When LaO₆Sr₂Ta (space group R3̄, #148) is calculated with SevenNet-l3i5 (machine-learned potential), the E_f is -3.1 eV per atom. Measurements on AlCu3 (phase not stated) find a formation enthalpy of -16.8 kcal/mol (298 K). We ran PBEsol on L12 AlCu₃ and found that its E_f is -0.2 eV per atom. When NbO₆Pb₂Zr (space group P4/mmm, #123) (+1.5% [110] uniaxial strain) is calculated with SevenNet-l3i5 (machine-learned potential), the V/N is 15 Å^3/atom. When C₂NbSc (space group R3̄m, #166) is calculated with MACE-MPA-0 (machine-learned potential), the Hill-averaged shear modulus G_H is 144.4 GPa, the polycrystalline Young's modulus (Hill) is 354.9 GPa, the C11 is 395.2 GPa, the C12 is 103.2 GPa, the C13 is 132.6 GPa and the C33 is 442.2 GPa. We ran PBE on ordered Sn₀.₇₅Si₀.₂₅O₂ (space group Cmmm, #65) (+2% [001] uniaxial strain) and found that its hole effective mass (harmonic mean over directions) is 1.601 mₑ, its total energy per atom referenced to zero strain is 4.359 meV per atom and its uniaxial stress (+ tensile, − compressive) is 6.194 GPa. We ran PBEsol on Ba₃O₉Ti₂Zr (space group Cmm2, #35) (+1.6% (100) biaxial strain) and found that its electron effective mass m* is 0.62 mₑ. When Au₃BrCl₂ (space group Immm, #71) is calculated with PBE, the electronic DOS in a window of about ±0.2 eV centered on the Fermi energy is 0.349 states/eV per atom. Experimentally, unstrained AgZn (phase not stated) has a band gap of 0 eV (metallic, no gap). We ran LDA+SOC on AgZn (space group P4/mmm) (+3% shear strain between [110] and [001]) and found that its calculated energy band gap is 0.0 eV. Experimentally, NiAl (Pm-3m) has a volume of 11.96 Å³/atom (diffraction). We ran r²SCAN on B2 nickel monoaluminide and found that its V/N is 12 Å^3/atom. When C₂CaCdO₆ (space group R3̄, #148) is calculated with AM05 (remark: doubtful: it includes the strain energy of another functional's geometry), the E_f is -1.8 eV per atom. When Bi₄MgO₁₂Zn (space group Pm, #6) (+1.6% biaxial strain in (001), no Poisson relaxation) is calculated with r2SCAN+D3(BJ), the calculated E_g^dir is 0.335 eV. In the lab, HgAs2O6 (P-31m) shows a volume of 11.28 Å³/atom (293 K, diffraction). When HgAs2O6 (space group P-31m) is calculated with vdW-DF, the V/N is 13 Å^3/atom. We ran PBE on Li₂MnO₈V₃ (space group R3m, #160) (under uniaxial strain of -1.5% in the [0001] direction, other dimensions fixed) and found that its largest local spin magnetic moment μ_spin is 4.106 Bohr magnetons, its total energy per atom referenced to zero strain is 1.680 meV per atom and its uniaxial stress (+ tensile, − compressive) is -2.980 GPa. We ran r²SCAN on RbTe2Se6 (space group R-3m) and found that its V/N is 35 Å^3/atom. We ran PBE on Zn3SSeTe (space group P3m1) and found that its V/N is 24 Å^3/atom. We ran rev-vdW-DF2 on C₃GePb₄ (space group Amm2, #38) (-1% (010) biaxial strain) and found that its V/N is 23 Å^3/atom. When CoPd (space group P3̄m1, #164) is calculated with PBE (remark: not the ground state), the V/N is 13 Å^3/atom. When InN₃ScY (space group Cmcm, #63) is calculated with PET-OMat-S+D3(BJ) (machine-learned potential), the V/N is 13 Å^3/atom. When N₃NbTaV (space group P3m1, #156) (+3.6% (0001) biaxial strain) is calculated with PBE, the strain perpendicular to the (0001) plane is -1.069 %. We ran PBEsol on Ag₂NbO₆Ta (space group R3, #146) (+3% (0001) biaxial strain) (remark: doubtful) and found that its hole effective mass (harmonic mean over directions) is 2.515 mₑ. When PtRu (space group P4/mmm, #123) (with the lattice vectors of FeRu) is calculated with PBEsol (remark: without LO-TO splitting), the highest Γ-point phonon frequency is 342 cm⁻¹. Experiment gives unstrained NbC (Fm-3m) a zone-centre TO phonon of 17 THz, or 567 cm⁻¹ (zone-centre optical mode, TO and LO not distinguished). We ran PBEsol on NbC (space group P-6m2) (on the lattice of WC) (remark: without LO-TO splitting) and found that its highest Γ-point phonon frequency is 629 cm⁻¹. We ran MACE-MPA-0 (machine-learned potential) on KO₆ScZr₂ (space group Amm2, #38) and found that its E_f is -3.1 eV per atom. We ran MACE-MPA-0 (machine-learned potential) on HfNb₃O₈ (space group Immm, #71) (-3% biaxial strain in (001), no Poisson relaxation) and found that its total energy per atom referenced to zero strain is 43.30 meV per atom and its average in-plane stress (tensile positive) is -20.53 GPa.